{"formula": "PbSi5N8", "sg": "R-3m, #166", "xc": "PET-OMat-S (machine-learned potential)", "shear modulus (Hill average) [GPa]": 182.9, "Young's modulus (Hill average) [GPa]": 431.4, "elastic constant C11 [GPa]": 532.8, "elastic constant C12 [GPa]": 104.6, "elastic constant C13 [GPa]": 87.14, "elastic constant C33 [GPa]": 412.1}
{"formula": "bcc indium", "xc": "revPBE", "density of states within about 0.2 eV of the Fermi level [states/eV per atom]": 0.467, "mean Fermi velocity [10⁵ m/s]": 15.02}
{"formula": "CsNaCrO3", "sg": "Cmcm", "xc": "r2SCAN meta-GGA", "net moment [μB/atom]": 0.33}
{"formula": "TlO4I", "sg": "F-43m", "xc": "DFT (PBEsol)", "remark": "doubtful", "hole mass (harmonic mean over directions) [m_e]": 2.885}
{"formula": "Sn2SbNbO6", "sg": "Pmm2, #25", "xc": "r2SCAN meta-GGA", "remark": "doubtful: it includes the strain energy of another functional's geometry", "energy of formation [eV/atom]": -1.55}
{"formula": "SiGeC2", "sg": "P-6m2, #187", "case": "under biaxial strain of -2.25% in the (10-10) plane", "xc": "HSE06 hybrid DFT", "calculated band gap [eV]": 1.98}
{"formula": "AlInB2Sb4", "sg": "P-4m2, #115", "case": "+2% biaxial (110) strain at constant perpendicular cell length", "xc": "r2SCAN meta-GGA", "density of states within about 0.4 eV of the Fermi level [states/eV per atom]": 0.110}
{"formula": "Sc5AlN6", "sg": "P31m, #157", "xc": "DFT (PBEsol)", "remark": "without LO-TO splitting", "top optical phonon [cm-1]": 662}
{"formula": "cubic barium titanate", "sg": "Pm-3m, #221", "xc": "DFT (PBE)", "lattice constant a [Å]": 4.027, "density [g/cm³]": 5.930, "mean distance to the nearest neighbour [Å]": 2.180, "shortest distance from O to its first shell of neighbours [Å]": 2.013, "longest distance from O to its first shell of neighbours [Å]": 2.013, "experiment": "a = 4.006 Å (diffraction), density = 6.02 g/cm³ (cubic)"}
{"formula": "Lu2InGaSe6", "sg": "P-3m1, #164", "xc": "DFT (PBE)", "energy of formation [eV/atom]": -0.87}
{"formula": "brookite titanium dioxide", "case": "uniaxial ε_[010] = -1.5%, ε⊥ = 0", "xc": "DFT (PBE)", "calculated band gap [eV]": 2.31, "experiment": "unstrained TiO2 (brookite, Pbca): band gap = 3.0 eV"}
{"formula": "Cu6S5Te", "sg": "P3m1, #156", "xc": "DFT (PBE)", "density of states within about 0.4 eV of the Fermi level [states/eV per atom]": 0.785}
{"formula": "Hf5Co4Ni", "sg": "P4/mmm, #123", "case": "under biaxial strain of +3% in the (001) plane", "xc": "DFT (PBEsol)", "lattice constant a [Å]": 3.207, "lattice constant c [Å]": 15.04, "density [g/cm³]": 12.74, "mean distance to the nearest neighbour [Å]": 2.717, "shortest distance from Co to its first shell of neighbours [Å]": 2.712, "longest distance from Co to its first shell of neighbours [Å]": 2.723}
{"formula": "HfSnSeS3", "case": "isolated sheet, uniaxial strain εxx = -2%, x ∥ shortest lattice vector", "xc": "DFT (PBE)", "work function [eV]": 6.25}
{"formula": "cadmium indium selenide (CdIn2Se4)", "sg": "P-42m, #111", "case": "+1% biaxial (001) strain at constant perpendicular cell length", "xc": "mBJ", "remark": "doubtful", "hole mass (harmonic mean over directions) [m_e]": 0.578}
{"formula": "wurtzite ZnS", "sg": "P63mc", "case": "+1.5% biaxial strain in the (10-10) plane", "xc": "DFT (PBEsol)", "lattice constant c [Å]": 6.304, "density [g/cm³]": 4.130, "mean distance to the nearest neighbour [Å]": 2.326, "shortest distance from S to its first shell of neighbours [Å]": 2.326, "longest distance from S to its first shell of neighbours [Å]": 2.344, "strain normal to the (10-10) plane [%]": -1.220, "experiment": "unstrained ZnS (wurtzite 2H, P63mc): density = 4.09 g/cm³ (X-ray density); unstrained ZnS (wurtzite, P63mc): a = 3.82, c = 6.25 Å"}
{"formula": "PtCoB2", "sg": "P21/m", "case": "on the lattice of FeCoB2", "xc": "SCAN", "density of states within about 0.2 eV of the Fermi level [states/eV per atom]": 0.494}
{"formula": "CoNi3Si4", "sg": "Pm, #6", "case": "under biaxial strain of +2% in the (100) plane", "xc": "DFT-LDA", "density of states within about 0.2 eV of the Fermi level [states/eV per atom]": 0.283}
{"formula": "Ta2MoHg", "sg": "Fm-3m, #225", "case": "P = 12 GPa", "xc": "r2SCAN meta-GGA", "remark": "doubtful", "density of states at the Fermi level [states/eV per atom]": 0.170, "mean Fermi velocity [10⁵ m/s]": 2.401}
{"formula": "ZnBi2Te4", "case": "sheet, +3.6% biaxial strain in its plane", "xc": "DFT (PBE)", "calculated band gap [eV]": 0.54}
{"formula": "LiScMn2O4", "sg": "Pmmm, #47", "xc": "DFT (PBEsol)", "net moment [μB/atom]": 0.00}
{"formula": "silver gallium oxide (AgGaO2)", "sg": "Cmmm, #65", "xc": "vdW-DF-cx", "volume [Å³/atom]": 14.7, "experiment": "AgGaO2 (Pna21): volume = 13.59 Å³/atom (293 K, diffraction)"}
{"formula": "MoRe", "sg": "Cmm2", "case": "at 9 GPa", "xc": "DFT (PBEsol)", "density of states within about 0.2 eV of the Fermi level [states/eV per atom]": 0.898}
{"formula": "SiGe", "sg": "Pmm2, #25", "xc": "optB88-vdW", "shear modulus (Hill average) [GPa]": 56.00, "Young's modulus (Hill average) [GPa]": 133.3}
{"formula": "Ti2CN", "sg": "Cmmm, #65", "case": "[100]–[010] shear strain: +4.5%", "xc": "r2SCAN meta-GGA", "density of states within about 0.4 eV of the Fermi level [states/eV per atom]": 0.297, "energy relative to the unstrained cell [meV/atom]": 13.57, "shear stress [GPa]": 9.838}
{"formula": "Pb3GeO4", "sg": "Cm, #8", "case": "P = 3 GPa", "xc": "rev-vdW-DF2", "remark": "doubtful", "hole mass (harmonic mean over directions) [m_e]": 0.635}
{"formula": "SnBi2Se2Te2", "sg": "R3m, #160", "xc": "LDA+SOC", "calculated band gap [eV]": 0.00}
{"formula": "Sr2TiNbO6", "sg": "P4/mmm, #123", "xc": "DFT (PBE)", "energy of formation [eV/atom]": -3.00}
{"formula": "Ru2Al3", "sg": "I4/mmm, #139", "xc": "DFT (PBE)", "energy of formation [eV/atom]": -0.68}
{"formula": "HfZrC2", "sg": "P4/mmm, #123", "xc": "DFT (PBEsol)", "density [g/cm³]": 9.760, "mean distance to the nearest neighbour [Å]": 2.320}
{"formula": "Zn2Al2O5", "sg": "P63/mmc", "xc": "DFT (PBEsol)", "mean electron mass [m_e]": 0.30}
{"formula": "rutile manganese(II) fluoride", "sg": "P42/mnm, #136", "case": "under biaxial strain of +3.6% in the (001) plane", "xc": "LDA+U", "remark": "not the ground state; without LO-TO splitting", "top optical phonon [cm-1]": 463, "experiment": "unstrained MnF2 (rutile, P42/mnm): highest zone-centre phonon = 476 cm⁻¹ (single crystal, 298 K, B2g, highest Raman-active mode; infrared modes not listed, Raman scattering)"}